DFT results

Task: estimate the PET-MAD-S 1.6 (machine-learned potential) result for TiW (Cmmm, orthorhombic) (+2.4% [001] uniaxial strain).
Answer: cell volume per atom 16.2 Å3/atom

Task: estimate the rev-vdW-DF2 result for stannous selenide (P4/nmm, tetragonal).
Answer: cell volume per atom 27.5 Å3/atom
Measurements on SnSe (Fm-3m) find a volume of 27.27 Å³/atom (diffraction).

Task: estimate the DFT-PBEsol result for CoAgRu (I4mm).
Answer: cell volume per atom 13.4 Å3/atom

Q: What does DFT-PBE give for InAlPBi (Pmm2)?
A: The cell volume per atom is 29.3 Å3/atom.

Q: What does DFT-PBEsol give for CaAl2HfO6 (R32) (at 3 GPa)?
A: The cell volume per atom is 9.7 Å3/atom.

Q: What does DFT-PBEsol give for vacancy-ordered double perovskite cesium hexachlorotellurate(IV)?
A: The cell volume per atom is 31.5 Å3/atom.
Experiment gives it a volume of 31.65 Å³/atom (diffraction).

Task: estimate the DFT (LDA) result for BaO6SnSrZr (F-43m, cubic).
Answer: cell volume per atom 13.6 Å3/atom

Task: estimate the PBE+D4 result for H4MgO4Zn (P2/m, monoclinic) (+2.4% biaxial strain parallel to (100)).
Answer: cell volume per atom 8.5 Å3/atom

Task: estimate the rVV10 result for MoReTe4 (P-6m2, hexagonal) (2 GPa).
Answer: cell volume per atom 25.6 Å3/atom

Q: What does DFT-PBEsol give for FFe2P (R-3m, rhombohedral) (remark: doubtful: the cell's symmetry or starting geometry may have kept it from a lower structure)?
A: The cell volume per atom is 11.9 Å3/atom.

Task: estimate the r²SCAN+rVV10 result for lithium metaniobate (C2/m, monoclinic) (+1% [010] uniaxial strain).
Answer: cell volume per atom 11.8 Å3/atom
Experimentally, unstrained LiNbO3 (R3c) has a volume of 10.61 Å³/atom (293 K, diffraction).

Task: estimate the DFT-PBEsol result for In6Nb4Si3Zn3 (Pmm2, orthorhombic).
Answer: cell volume per atom 17.4 Å3/atom

Q: What does PET-MAD-S 1.6 (machine-learned potential) give for AlAsLaP (Pmm2, orthorhombic)?
A: The cell volume per atom is 28.7 Å3/atom.

Q: What does MEAM (force field) give for D022 Ni3V (4.5 GPa)?
A: The cell volume per atom is 11.7 Å3/atom.
Experimentally, Ni3V (I4/mmm) at ambient pressure has a volume of 11.31 Å³/atom (diffraction).

Q: What does PW91 give for rhombohedral Bi (R-3m)?
A: The cell volume per atom is 36.9 Å3/atom.
Experimentally, Bi (R-3m) has a volume of 35.38 Å³/atom (diffraction).

Q: What does PBE+U give for Co9Cr3O16 (C222, orthorhombic)?
A: The cell volume per atom is 10.5 Å3/atom.

Task: estimate the DFT-PBE result for N4O4Ta3V (Cm, monoclinic) (+3% [010] uniaxial strain).
Answer: cell volume per atom 13.4 Å3/atom

Q: What does DFT (LDA) give for ditantalum pentoxide (Cmmm, orthorhombic) (-0.8% biaxial strain parallel to (001))?
A: The cell volume per atom is 13.4 Å3/atom.
In the lab, unstrained Ta2O5 (Pmmm) shows a volume of 12.73 Å³/atom (diffraction).

Q: What does DFT-PBE give for TaW6 (I4/mmm, tetragonal)?
A: The cell volume per atom is 16.4 Å3/atom.

Q: What does DFT-PBEsol give for rock-salt SnP (Fm-3m) (-1.5% uniaxial strain along [001])?
A: The cell volume per atom is 20.8 Å3/atom.

Q: What does DFT-PBE give for As2CuInLi2 (R3m, rhombohedral) (10 GPa)?
A: The cell volume per atom is 16.6 Å3/atom.

Q: What does DFT (LDA) give for IrO4Ru (Cmmm, orthorhombic) (-1.6% biaxial strain parallel to (010))?
A: The cell volume per atom is 9.9 Å3/atom.

Q: What does DFT (LDA) give for ordered MoSe0.5Te1.5 (Imm2, orthorhombic) (+2% biaxial strain parallel to (010))?
A: The cell volume per atom is 24.1 Å3/atom.

Task: estimate the DFT-PBEsol result for manganese tungsten oxide (P2/c, monoclinic) (+4.5% biaxial strain parallel to (100)).
Answer: cell volume per atom 11.8 Å3/atom
In the lab, unstrained MnWO4 (P2/c) shows a volume of 11.53 Å³/atom (diffraction).

Task: estimate the DFT-PBEsol result for K2InBiI6 (Fm-3m).
Answer: cell volume per atom 46.9 Å3/atom

Task: estimate the DFT-PBEsol result for Al4As3Sb (Pmm2) (remark: doubtful).
Answer: cell volume per atom 24.4 Å3/atom

Task: estimate the DFT-r2SCAN result for rutile tin(IV) oxide (-1.5% [100] uniaxial strain).
Answer: cell volume per atom 12.1 Å3/atom
When unstrained SnO2 (P42/mnm) is measured, the volume is 11.92 Å³/atom (diffraction).

Q: What does PET-OMAD-S (machine-learned potential) give for In2Al3P3As2 (R3m) (+2.4% biaxial strain in the (0001) plane)?
A: The cell volume per atom is 24.2 Å3/atom.

Task: estimate the DFT-PBEsol result for aluminium antimonide (Pa-3, cubic).
Answer: cell volume per atom 26.6 Å3/atom
As measured, AlSb (F-43m) has a volume of 28.86 Å³/atom (diffraction).

Q: What does DFT-PBEsol give for Au2Ge2Te5 (P-3m1, trigonal)?
A: The cell volume per atom is 24.8 Å3/atom.

Task: estimate the PBE+D3(BJ) result for S2Se2SnZr (P2/m, monoclinic).
Answer: cell volume per atom 23.7 Å3/atom

Q: What does PBE+D3(BJ) give for TaWSe4 (P-6m2) (+1% biaxial strain in the (0001) plane)?
A: The cell volume per atom is 20.8 Å3/atom.